First-principles data

Crystal	Symmetry	Case	experimental value	Method	Remark	Result
Y6Cd2AlIn3	I4mm	-	-	PBEsol	-	density of states within about 0.4 eV of the Fermi energy 0.661 states/eV per atom; Voigt–Reuss–Hill shear modulus 30.89 GPa; Hill Young's modulus EH 80.08 GPa; single-crystal elastic constant C11 124.3 GPa; single-crystal elastic constant C12 12.55 GPa; single-crystal elastic constant C13 58.61 GPa
Ti2FeAl3	R-3m	-	-	r2SCAN	-	density of states within about 0.4 eV of the Fermi energy 0.767 states/eV per atom; spin polarization near EF 9.55 %; Γ-point frequency of the computational cell's topmost phonon branch 558.1 cm-1; largest on-site spin moment 2.415 μ_B
MnBi2O6	P-31m	-	-	r2SCAN+SOC	not the ground state	density of states within about 0.4 eV of the Fermi energy 0.320 states/eV per atom; largest on-site spin moment 2.936 μ_B; highest atom-resolved orbital moment mL in absolute value 0.019 μ_B
VCu3	I4/mmm	-	-	mBEEF	-	density of states within about 0.4 eV of the Fermi energy 0.628 states/eV per atom
Mg2TiPb	C2/m	-	-	HSE06	-	density of states within about 0.4 eV of the Fermi energy 0.453 states/eV per atom
niobium monosulfide	P-6m2	-	-	TM	-	density of states within about 0.4 eV of the Fermi energy 0.605 states/eV per atom
RhAl5	I4/mcm	-	-	HSEsol	-	density of states within about 0.4 eV of the Fermi energy 0.238 states/eV per atom
VFe3O6	R3	-	-	PBEsol	not the ground state	density of states within about 0.4 eV of the Fermi energy 0.663 states/eV per atom; spin polarization near EF -51.49 %; Voigt–Reuss–Hill shear modulus 65.95 GPa; Hill Young's modulus EH 176.9 GPa; largest on-site spin moment 3.643 μ_B; Hill-averaged Poisson ratio 0.341
Ga3N2Sb	Cm	-	-	PBEsol	-	density of states within about 0.4 eV of the Fermi energy 0.196 states/eV per atom
TaW4	P-1	-	-	LDA (VWN)	-	density of states within about 0.4 eV of the Fermi energy 0.409 states/eV per atom
TiCo2Ge	I4/mmm	-	-	r2SCAN+rVV10	-	density of states within about 0.4 eV of the Fermi energy 0.213 states/eV per atom; spin polarization near EF 94.32 %; largest on-site spin moment 1.179 μ_B
MnGa4	Im-3m	-	ordered moment 0.8 μB (cubic PtHg4 type, for Mn, 1.5 K, neutron powder diffraction)	HISS	-	density of states within about 0.4 eV of the Fermi energy 0.258 states/eV per atom; largest on-site spin moment 3.357 μ_B
Rh3Pt3Au2Zn4	I4/mmm	-2.4% uniaxial strain along [001]	-	HSE06	-	density of states within about 0.4 eV of the Fermi energy 0.449 states/eV per atom; strain energy per atom 1.450 meV atom⁻¹; σ (uniaxial, tension positive) -1.150 GPa
SrPd2As2	Fmmm	-	-	WC	-	density of states within about 0.4 eV of the Fermi energy 0.413 states/eV per atom
1T-platinum ditelluride	-	-	-	PBEsol	-	density of states within about 0.4 eV of the Fermi energy 0.407 states/eV per atom; Voigt–Reuss–Hill shear modulus 38.85 GPa; Hill Young's modulus EH 97.20 GPa; single-crystal elastic constant C11 160.9 GPa; single-crystal elastic constant C12 54.47 GPa; single-crystal elastic constant C13 39.00 GPa
Ca3LaCd4Si4	C2/m	-	-	r2SCAN	-	density of states within about 0.4 eV of the Fermi energy 0.344 states/eV per atom; Γ-point frequency of the computational cell's topmost phonon branch 308.0 cm-1
Ta2TiAlN2	P4/nmm	-	-	PBEsol	-	density of states within about 0.4 eV of the Fermi energy 0.574 states/eV per atom; Voigt–Reuss–Hill shear modulus 109.1 GPa; Hill Young's modulus EH 276.8 GPa; single-crystal elastic constant C11 386.5 GPa; single-crystal elastic constant C12 218.8 GPa; single-crystal elastic constant C13 150.1 GPa
Cr2Ru3Ir3	Fmmm	-	-	r2SCAN	doubtful	density of states within about 0.4 eV of the Fermi energy 0.920 states/eV per atom; spin polarization near EF 13.03 %; Γ-point frequency of the computational cell's topmost phonon branch 228.1 cm-1; largest on-site spin moment 2.529 μ_B
Pt2PdAl	P4/mbm	-	-	PBEsol	-	density of states within about 0.4 eV of the Fermi energy 0.625 states/eV per atom; Voigt–Reuss–Hill shear modulus 61.37 GPa; Hill Young's modulus EH 168.4 GPa; single-crystal elastic constant C11 341.1 GPa; single-crystal elastic constant C12 147.3 GPa; single-crystal elastic constant C13 188.3 GPa
MgCdGe4	P2/m	-	-	r2SCAN	-	density of states within about 0.4 eV of the Fermi energy 0.225 states/eV per atom; Γ-point frequency of the computational cell's topmost phonon branch 269.1 cm-1; ΔH_mix relative to MgGe2 (R-3m) and CdGe2 (R-3m) 9.825 meV atom⁻¹
FePt2Ni2	C2/m	-	-	HSE06	-	density of states within about 0.4 eV of the Fermi energy 0.410 states/eV per atom; spin polarization near EF -16.28 %; largest on-site spin moment 3.378 μ_B
CaCdCu4O6	Pmm2	-1.5% biaxial strain in the (100) plane	-	LDA	-	density of states within about 0.4 eV of the Fermi energy 0.286 states/eV per atom
Sr2Au4ZnAgAl4	C2/m	at 1 GPa	-	r2SCAN	-	density of states within about 0.4 eV of the Fermi energy 0.301 states/eV per atom
Ta4Nb3	P6/mmm	-	-	LDA	-	density of states within about 0.4 eV of the Fermi energy 0.958 states/eV per atom